compound & symmetry & case & functional & remark & result & experiment \\
\hline
TiNbO$_{7}$P & Pc, no. 7 & - & DFT-r2SCAN & - & bulk modulus 132 GPa & - \\
Ir$_{2}$Ba$_{4}$NaKO$_{12}$ & P$\bar{1}$, no. 2 & - & DFT-r2SCAN & - & calculated band gap 0.00 eV & - \\
HgMgTe$_{2}$ & P$\bar{4}$m2, no. 115 & - & G0W0@r2SCAN & - & offset of the lowest direct bandgap above the fundamental bandgap in one-shot GW before excitonic corrections 0.00 eV & - \\
(114) Hg$_{2}$Pd$_{5}$Y surface & I4/mmm, no. 139 & - & DFT-r2SCAN & - & workfunction 4.23 eV & - \\
Hg$_{4}$Mg$_{3}$Te$_{3}$ & P$\bar{4}$3n, no. 218 & - & DFT-HSE06 & - & calculated band gap 0.84 eV & - \\
TaKTeO$_{6}$ & Imma, no. 74 & - & DFT-HSE06 & - & magnetic moment per atom 0.00 μB per atom & - \\
Mo$_{2}$VB$_{4}$ & Immm, no. 71 & - & DFT-r2SCAN & - & bulk modulus 308 GPa & - \\
Ir$_{2}$Pb$_{3}$Te$_{3}$ & R$\bar{3}$, no. 148 & H at an interstitial site & the study of a defect (r2SCAN+rVV10, against HSE06's band edges) & - & defect formation energy E$_{f}$ (E$_{F}$ at midgap, most favorable chemical potentials) 1.29 eV & - \\
Ba5Ge3O & P4/ncc & (100) surface & r2SCAN+rVV10 & - & surface energy γ 0.54 J/m² & - \\
D019 Fe$_{3}$Ge & - & - & DFT-r2SCAN & - & E$_{form}$ -0.04 eV atom⁻¹ & - \\
Al$_{4}$Zn$_{7}$Cd$_{3}$Se$_{15}$ & Cm, no. 8 & - & DFT-r2SCAN & - & electronic contribution to the dielectric constant from r2SCAN 6.48 & - \\
Cu$_{6}$Mg$_{6}$Ca$_{2}$Sr$_{4}$Ba$_{3}$P$_{12}$ & P$\bar{3}$, no. 147 & - & DFT-HSE06 & - & V/N 22.3 Å³ per atom & - \\
Al$_{7}$Pd$_{16}$La$_{6}$ & Fm$\bar{3}$m, no. 225 & - & DFT-r2SCAN & the magnetic order is undecided & largest local moment 0.04 μB; net magnetization 0.02 T; modulus of the electron spin polarization P(E$_{F}$) 2 % & - \\
orthorhombic Nd2NiO4 & Immm & - & r2SCAN+U & 4f levels left out & calculated band gap 1.89 eV & - \\
Sc4NiSb4 & P-43m & - & DFT-r2SCAN & - & E$_{form}$ -1.03 eV atom⁻¹ & - \\
TaGaF$_{6}$ & P2/c, no. 13 & - & r2SCAN+rVV10 & - & V/N 15.0 Å³ per atom & - \\
(100) Al$_{3}$Fe$_{5}$MnW$_{2}$Ti surface & I$\bar{4}$m2, no. 119 & spin polarisation off & DFT-r2SCAN & - & surface energy γ 3.24 J/m² & - \\
ScTlTe$_{2}$ & R$\bar{3}$m, no. 166 & - & r2SCAN+rVV10 & - & V/N 31.2 Å³ per atom & - \\
Nb$_{2}$Hf$_{7}$N$_{9}$ & Fm$\bar{3}$m, no. 225 & - & DFT-r2SCAN & - & E$_{form}$ -1.73 eV atom⁻¹ & - \\
ZnV & Cmme, no. 67 & spin polarisation off & DFT-r2SCAN & - & V/N 13.6 Å³ per atom & - \\
calcium dioxide (CaO$_{2}$) & C2/c, no. 15 & - & r2SCAN, harmonic & - & lowest Γ-point optical phonon frequency (r2SCAN, negative if imaginary) 159 cm-1; r2SCAN wavenumber of the highest optical mode at Γ excluding the non-analytical term 892 cm-1; r2SCAN frequency of the softest cell-doubling mode (imaginary shown as negative) 96 cm-1; r2SCAN imaginary soft-mode frequency (most negative value, 0 if none) 0 cm-1; r²SCAN maximum phonon frequency ω$_{max}$ 892 cm-1; ⟨ω$_{ph}$⟩ (r2SCAN) 335 cm-1 & - \\
Sn$_{2}$Ti$_{5}$N$_{4}$ & P$\bar{6}$m2, no. 187 & - & DFT-r2SCAN & - & modulus of elasticity in shear 105 GPa; E 260 GPa & - \\
VO(SeO3)F & P21 & - & r2SCAN+rVV10 & - & modulus of elasticity in shear 24 GPa; E 58 GPa & - \\
cupric molybdate (CuMoO$_{4}$) & Cmcm, no. 63 & - & DFT-r2SCAN & - & V/N 12.8 Å³ per atom & CuMoO4 (P-1): volume = 12.68 Å³/atom (diffraction) \\
La$_{3}$Sr$_{2}$BaTe$_{6}$ & P$\bar{4}$m2, no. 115 & - & r2SCAN+rVV10 & - & magnetic moment per atom 0.00 μB per atom & - \\
Pt2CoGa & I4/mmm & (112) surface & DFT-r2SCAN & - & surface energy γ 1.52 J/m² & - \\
Ir$_{2}$TaTi & P4/mmm, no. 123 & - & DFT-r2SCAN & the magnetic order is undecided & magnetic moment per atom 0.00 μB per atom & - \\
Ga2Ge2O7 & P21/c & (011) surface & DFT-r2SCAN & - & surface energy γ 1.22 J/m² & - \\
Rb8FeSb7S16 & C2 & - & r2SCAN+rVV10 & - & modulus of elasticity in shear 6 GPa; E 16 GPa & - \\
(10$\bar{1}$1) Ni$_{6}$Ge$_{2}$Si surface & P$\bar{6}$2m, no. 189 & spin polarisation off & DFT-r2SCAN & - & workfunction 4.64 eV & - \\
FeMn$_{2}$SbO$_{6}$ & P2$_{1}$/c, no. 14 & - & r2SCAN+U & - & largest local moment 4.20 μB; net magnetization 0.00 T; ferromagnetic stabilization energy relative to the lowest competing magnetic order -39 meV per magnetic atom & FeMn2SbO6 (ilmenite-type, Fe/Sb disordered, R-3): saturation moment per atom = 0.435 μB (ceramic, 10 K, SQUID magnetometry) \\
Cu$_{8}$ThY$_{3}$ & Pmm2, no. 25 & - & DFT-r2SCAN & - & magnetic moment per atom 0.00 μB per atom & - \\